Calculated properties

FeIr2Ga [Fm-3m], at a pressure of 6 GPa by BLYP -> magnetic moment 1.06 μB/atom
MnBeZn2S4 [I-42m] by optB86b-vdW -> magnetic moment 0.62 μB/atom
Ba2MnZn2As2O2 [I4/mmm], ferromagnetic (001) planes stacked antiferromagnetically by HSE -> magnetic moment 0.00 μB/atom
Mo4Co3Pt3 [P3m1] by N12 -> magnetic moment 0.44 μB/atom
Fe2CoGe [F-43m] by GGA-PBEsol -> magnetic moment 1.26 μB/atom [measured: saturation moment per atom = 1.35 μB (polycrystal, 5 K, SQUID magnetometry at 5 T)]
FeCu2 [Fmmm], +1.5% biaxial strain in the (001) plane, other dimensions held by GGA-PBEsol (remark: not the ground state) -> magnetic moment 0.00 μB/atom
SrCrF6 [R-3m] by HSE -> magnetic moment 0.25 μB/atom
TiMnFePt [F-43m], (001)-plane biaxial strain: +2.25% by GGA-PBEsol -> magnetic moment 1.25 μB/atom
WIr2Co [I4/mmm] by rVV10+SOC -> magnetic moment 0.33 μB/atom
Mn2CoNi9 [P4/mmm] by r²SCAN -> magnetic moment 1.29 μB/atom
Ag3Mn3VS8 [R-3m], (0001)-plane biaxial strain: +1.5% by HSE -> magnetic moment 0.87 μB/atom
ZrNb3FeN5 [Imm2] by WC -> magnetic moment 0.25 μB/atom